Simulation summary

## CoAuSi2(010) surface (Pmn21), film thickness 11.0 Å
PBEsol results
calculated energy gap: 0.00 eV

## tungsten disulfide (WS2) (P63/mmc), nanosheet, 1 ML
PBE+D3(BJ) results
EA: 3.73 eV
expt.: WS2 (R3m): electron affinity = 3.62 eV (film, 1 layer, inverse photoemission with UPS)

## NbSi (Fm-3m)
PBEsol results
density of states within about 0.4 eV of the Fermi energy: 0.675 states/eV per atom

## In4PAs3 (Amm2)
PBEsol results
atomic volume: 27.5 Å3/atom

## Cd2SeTe (P-4m2), neutral Se interstitial, under +2% of biaxial strain in the (001) plane, 32-atom cell
PBEsol results
maximum host-atom displacement Δr_max: 1.242 Å

## PbFI (P4/nmm), sheet, 1 layer
HSE06@PBE results
calculated energy gap: 3.13 eV

## RhAuPb4 (I422)
PBEsol results
unit cell dimension a: 6.955 Å
unit-cell parameter c: 5.770 Å
ρ: 13.43 g/cm3
mean NN distance: 2.951 Å
shortest nearest-neighbor distance: 2.885 Å

## titanium dioxide (TiO2) (Pnma), (010) face, film thickness 7.4 Å
PET-MAD-S 1.6 (machine-learned potential) results
E_surf: 0.61 J m⁻²
expt.: TiO2 (rutile, P42/mnm): mean surface energy = 2.2 J/m² (calorimetry)